DFT results

BaMnPBi in I4/mmm, -4.5% uniaxial strain along [001] by PBE (remark: not the ground state) → net spin moment 0.9 Bohr magnetons per atom
ScBi₂FeO₆ in R3, No. 146, -1.5% axial strain in the [0001] direction by PBEsol (remark: not the ground state) → net spin moment 0.5 Bohr magnetons per atom
CuVPCl in Fmm2, No. 42 by LDA (remark: not the ground state) → net spin moment 0.0 Bohr magnetons per atom
MnGa₄ in Im-3m, No. 229, (001) plane strained biaxially by +1.2% by PBE → net spin moment 0.0 Bohr magnetons per atom
Sr₂ZrRuO₆ in P4/mmm, No. 123 by PBEsol (remark: not the ground state; doubtful) → net spin moment 0.1 Bohr magnetons per atom
L10 NiFe by LDA → net spin moment 1.5 Bohr magnetons per atom [observed: NiFe (alloy, Fm-3m): saturation moment per atom = 1.64 μB (magnetic induction)]
FeCoPtNi in Pmmm, No. 47 by RPBE → net spin moment 1.4 Bohr magnetons per atom [observed: Fe0.25Co0.25Ni0.25Pt0.25 (alloy, Fm-3m): saturation moment per atom = 1.456 μB (50 K, isothermal magnetization curve)]
Sr₂GeReO₆ in P-3m1, No. 164 by r²SCAN+rVV10 (remark: not the ground state) → net spin moment 0.3 Bohr magnetons per atom
α-TeVO₄, uniaxial strain ∥ [100]: +4.5%, transverse dimensions constant by PBE → net spin moment 0.2 Bohr magnetons per atom
MnTe in Fm-3m, No. 225, (111) plane strained biaxially by +1% by HSE06 (remark: not the ground state; doubtful: the k-mesh, or the interpolation on it, may be too coarse) → net spin moment 2.5 Bohr magnetons per atom
KNaNiF₄ in I4mm, No. 107 by PBE+U → net spin moment 0.3 Bohr magnetons per atom
RuCoNi in Cm, +1.2% biaxial strain in the (100) plane by PBEsol → net spin moment 0.6 Bohr magnetons per atom
NaNiSi₃O₈ in P-1, No. 2 by PBE+U → net spin moment 0.0 Bohr magnetons per atom
VSeTe in P-3m1 by optB88-vdW → net spin moment 0.3 Bohr magnetons per atom
PrLaAl2Si2 in Imm2 by PBE → net spin moment 0.4 Bohr magnetons per atom
LiCoPO₄ in R-3, No. 148 by revPBE → net spin moment 0.4 Bohr magnetons per atom [observed: LiCoPO4 (olivine, orthorhombic, Pnma): saturation moment per atom = 0.5143 μB (along b, pulsed-field magnetization)]
PtNi₂ in Immm, No. 71, uniaxial strain ∥ [100]: -3%, transverse dimensions constant by PBEsol → net spin moment 0.5 Bohr magnetons per atom
Mn₂SbCl in P3m1, No. 156, in the unit cell of Mn₂AsCl by PBEsol → net spin moment 1.8 Bohr magnetons per atom
FeCo₂NiB₄ in Pm, No. 6, pressure: 4 GPa by LDA → net spin moment 0.0 Bohr magnetons per atom
NiAu in R-3m, No. 166, (0001) biaxial strain, ε_∥ = -3%, ε_⊥ = 0 by PBE → net spin moment 0.2 Bohr magnetons per atom
CrVO4-type PVO₄ in Cmcm, No. 63, (001) plane strained biaxially by -0.75% by r²SCAN → net spin moment 0.3 Bohr magnetons per atom
CrB₂C₂ in Pnnm, No. 58 by PBE → net spin moment 0.0 Bohr magnetons per atom
EuCoGe₂ in Immm, No. 71 by PBE+U → net spin moment 1.7 Bohr magnetons per atom
RuCo in P3m1, No. 156 by r²SCAN+rVV10 → net spin moment 0.8 Bohr magnetons per atom
Sr₂RuSnO₆ in P4/mmm, No. 123, pressure: 5 GPa by PBEsol → net spin moment 0.0 Bohr magnetons per atom
HfRuN₂ in P4/mmm, No. 123 by PBE → net spin moment 0.1 Bohr magnetons per atom
NiCoSeTe, sheet by revPBE → net spin moment 0.5 Bohr magnetons per atom
Fe₂Co₂N in P4/mmm, No. 123, pressure: 7.5 GPa by PBE → net spin moment 1.6 Bohr magnetons per atom
Ba₂Mn₂Sb₂O in P6₃/mmc, No. 194, uniaxial strain ∥ [0001]: -1.5%, transverse dimensions constant by PBE → net spin moment 1.4 Bohr magnetons per atom
Ba₂MnFeO₆ in P4/mmm, No. 123 by PBEsol → net spin moment 0.7 Bohr magnetons per atom
Nd₂CuO₄ in I4/mmm, No. 139, +4.5% axial strain in the [100] direction by LDA (VWN) → net spin moment 0.8 Bohr magnetons per atom
Cr₈Ag₅O₁₆ in P-1, No. 2 by PBE+U → net spin moment 0.7 Bohr magnetons per atom